Calculated properties

Formula & Symmetry & System & lab value & Theory & Computed bandgap [eV] \\
\hline
Mn2K2Br7 & P-1 & - & - & HSE & 0.65 \\
Ce2GeBr2 & R-3m & - & - & HSE & 0.76 \\
Cr3S4 & Fd-3m & - & - & HSE & 0.20 \\
K6OBr3 & R-3c & - & - & HSE & 0.73 \\
AlZnF6 & R-3 & - & - & HSE & 0.59 \\
Bi4Ni4Zr2Hf & I-42m & - & - & GW (G₀W₀@r2SCAN) & 0.61 \\
CuAg2PTe4 & I-4 & - & - & GW (G₀W₀@HSE06) & 0.69 \\
Ni6EuS8 & R-3 & - & - & HSE & 0.26 \\
KV2O4(IO3)3 & Ima2 & on the r2SCAN structure & - & G₀W₀@HSE06 & 3.41 \\
NiMg2O4 & Imma & - & - & GW (G₀W₀@r2SCAN) & 1.92 \\
Th2Cu3K3S7 & Cmcm & on the r2SCAN structure & optical gap 2.49 eV (at an unstated temperature, by optical spectroscopy) & G₀W₀@HSE06 & 2.89 \\
PtSe2 (platinum diselenide) & P-3m1 & on the r2SCAN structure & PtSe2 (1T, P-3m1): band gap 0.62 eV (film, bilayer, scanning tunneling spectroscopy) & evGW0 & 0.87 \\
YCs6S4 & P63mc & - & - & r2SCAN+rVV10 & 0.73 \\
Cu2SrBaS2F2 & P4mm & - & - & GW (G₀W₀@r2SCAN) & 3.18 \\
Np2MnNa3Te6 & C2/m & - & - & HSE & 1.01 \\
MnY3Na4S8 & R-3m & - & - & HSE & 0.22 \\
AlGaCu2Se4 & I-4 & - & CuAl0.5Ga0.5Se2 (alloy): band gap 2.21 eV (single crystal, 10 K, from A exciton series, wavelength-modulated reflectivity) & GW (G₀W₀@r2SCAN) & 1.86 \\
Rb6OBr3 & R-3c & - & - & HSE & 0.65 \\
W2InCuO8 & C2/c & - & - & GW (G₀W₀@r2SCAN) & 1.16 \\
Na5PoO6 & C2/m & - & - & HSE & 0.29 \\
T′-type La326 & - & - & - & HSE & 2.56 \\
La4Zr3O12 & P-1 & - & - & GW (G₀W₀@r2SCAN) & 5.82 \\
chalcopyrite copper aluminum ditelluride & - & - & band gap 2.06 eV & GW (G₀W₀@r2SCAN) & 2.46 \\
TiSrN2 & P4/nmm & - & band gap 1.63 eV (polycrystal, optical absorption edge) & GW (G₀W₀@r2SCAN) & 1.91 \\
wurtzite-stannite copper cadmium germanium selenide & - & - & band gap 1.2 eV (wurtz-stannite, 300 K, direct) & GW (G₀W₀@HSE06) & 1.24 \\
Zn2SrO3 & Immm & - & - & GW (G₀W₀@r2SCAN) & 3.64 \\
Ra2MgPtO6 & Fm-3m & - & - & HSE & 0.51 \\
ScCe2Rb2S6 & C2/m & - & - & HSE & 1.46 \\
Ra3Yb2O5Te & P4/mmm & - & - & r²SCAN & 0.18 \\
Cr5MgSe8 & F-43m & - & - & HSE & 0.48 \\
ScMnCa2O6 & P21/c & - & - & HSE & 0.40 \\
CuBi5S8 & C2 & - & - & GW (G₀W₀@HSE06) & 0.77 \\